Simulation summary

| formula | symmetry | functional | remark | result | experiment |
|---|---|---|---|---|---|
| orthorhombic MnK₂S₂ | Ibam | PBE | - | largest local moment 3.76 Bohr magnetons; magnetization 0.00 T; magnetic energy difference ΔE = E_other − E_FM (lowest-energy other order) -319 meV per magnetic atom | ordered moment 2.279 μB (orthorhombic MnK2S2 type, single crystal, for Mn, 4 K, single-crystal neutron diffraction) |
| tetragonal VCaN₂ | P4/nmm | r2SCAN | - | density ρ 3.87 g cm⁻³; cohesion energy 5.38 eV atom⁻¹; N(E_F) 0.05 per eV per atom | - |
| triclinic Hg₃SeS₃ | P1̄ | r²SCAN+rVV10 | - | net spin moment 0.00 Bohr magnetons per atom | - |
| tetragonal ordered In₀.₅Ga₀.₅F₂ | P4/mbm | r²SCAN+rVV10 | - | heat of formation -2.56 eV atom⁻¹ | - |
| ScBeAlC2 | P3m1 | r2SCAN | - | heat of formation -0.54 eV atom⁻¹ | - |
| hexagonal Cr₃V₃BP₂ | P6̄2m | PET-OMat, harmonic (on a structure that the potential relaxed and DFT didn't) | - | lowest Γ-point optical phonon frequency from a machine-learned potential (negative if imaginary) 148 cm^-1; maximum phonon frequency at Γ from a machine-learned interatomic potential (no NAC) 638 cm^-1; lowest cell-doubling zone-boundary phonon frequency (MLIP, imaginary modes shown as negative) 119 cm^-1; imaginary soft-mode frequency from an ML potential (most negative value, 0 if none) 0 cm^-1; highest phonon frequency from a machine-learned interatomic potential 675 cm^-1; ⟨ω_ph⟩ (ML potential) 298 cm^-1 | - |
| orthorhombic Sn₃Pt₂La₃ | Cmcm | r2SCAN | - | density ρ 8.88 g cm⁻³; energy above the convex hull of competing phases 180 meV/atom; cohesion energy 5.04 eV atom⁻¹; N(E_F) 0.72 per eV per atom | - |
| cubic ordered Zr₀.₅Ti₀.₅F₃ | Fm3̄m | PBE | - | density ρ 3.02 g cm⁻³; energy above the convex hull of competing phases 24 meV/atom; cohesion energy 5.71 eV atom⁻¹; N(E_F) 0.94 per eV per atom | - |
| trigonal SrBaSF₂ | P3m1 | HSE06 | - | computed band-gap energy 4.63 eV | - |
| orthorhombic CrTaEuB₆ | Imm2 | r2SCAN | - | heat of formation -0.51 eV atom⁻¹ | - |
| triclinic TiNi₄Li₂O₈ | P1̄ | r2SCAN | - | volume 9.3 Å3/atom | - |
| Ra2AgO3 | P42/mmc | r2SCAN | the crystal is unstable | energy required to liberate one O₂ molecule 2.16 eV per molecule | - |
| monoclinic PbO₄H₄ | Cc | r²SCAN+rVV10 | - | net spin moment 0.00 Bohr magnetons per atom | - |
| rhombohedral KH₃F₄ | R3̄c | PBE | - | volume 13.4 Å3/atom | volume 11.86 Å³/atom (diffraction) |
| rhombohedral ZnK₄P₂ | R3̄m | HSEsol | - | computed minimum direct band gap 1.68 eV; density ρ 2.02 g cm⁻³; energy above the convex hull of competing phases -60 meV/atom | - |
| rhombohedral lanthanum ferrite | - | PBE+U | - | computed band-gap energy 2.18 eV | - |
| orthorhombic MgBaSiS₄ | I222 | r2SCAN | - | net spin moment 0.00 Bohr magnetons per atom | - |
| hexagonal MgCe₂B₆C₃ | P6/mmm | r2SCAN | - | heat of formation -0.49 eV atom⁻¹ | - |
| rhombohedral nickel(III) hydroxide | R3 | r²SCAN+U+rVV10 | - | density ρ 3.80 g cm⁻³; energy above the convex hull of competing phases 36 meV/atom | - |
| LiZnPS4 | I41 | HSE06 | - | computed band-gap energy 3.01 eV | LiZnPS4 (I-4): band gap 3.38 eV (powder, optical gap) |
| rhombohedral V₇B₆S₆ | R3̄ | PBE | - | bulk modulus B 136 GPa | - |
| orthorhombic ReCr₃B₂ | Fmm2 | r2SCAN | - | net spin moment 0.00 Bohr magnetons per atom | - |
| tetragonal CaCs₂H₂Cl₂ | I4/mmm | HSE06 | - | computed band-gap energy 5.13 eV | - |
| MoRuGe | Pnma | r2SCAN | - | net spin moment 0.00 Bohr magnetons per atom | - |
| rhombohedral OsMn₃O₆ | R3 | r²SCAN+U | - | net spin moment 1.10 Bohr magnetons per atom | - |
| CsFeSiO4 | F-43m | r2SCAN | - | net spin moment 0.00 Bohr magnetons per atom | - |
| rhombohedral Ni₂YbSm₄B₆ | R3̄m | r2SCAN | 4f moments left out; the magnetic order is undecided | net spin moment 0.01 Bohr magnetons per atom | - |
| orthorhombic lithium thiogallate | Pna2₁ | HSE06 | - | computed band-gap energy 4.30 eV | band gap 3.93 eV (300 K, optical absorption) |
| Ta7Os2B4 | Immm | PBE | - | density ρ 16.11 g cm⁻³; energy above the convex hull of competing phases 48 meV/atom; cohesion energy 8.18 eV atom⁻¹; N(E_F) 0.54 per eV per atom | - |
| NaP | P212121 | r²SCAN+rVV10 | - | heat of formation -0.50 eV atom⁻¹ | - |
| InReO4F2 | P1 | HSE06 | - | computed minimum direct band gap 4.47 eV | - |
| monoclinic ScSb₂S₄I | P2₁/m | HSE06 | - | computed band-gap energy 1.94 eV | - |